Calculated properties

## barium plutonium chloride BaPuCl6 [No. 148]
r2SCAN+U results
volume: 33.3 Å³/atom

## ClCuF10 [No. 14]
r2SCAN+rVV10 results
volume: 12.7 Å³/atom
experiment: volume = 14.78 Å³/atom (diffraction)

## tin tantalum selenide SnTaSe2 [No. 5]
DFT-r2SCAN results
volume: 24.0 Å³/atom

## thallium cobalt chloride Tl2Co3Cl8 [No. 12]
r2SCAN+U+rVV10 results
volume: 25.6 Å³/atom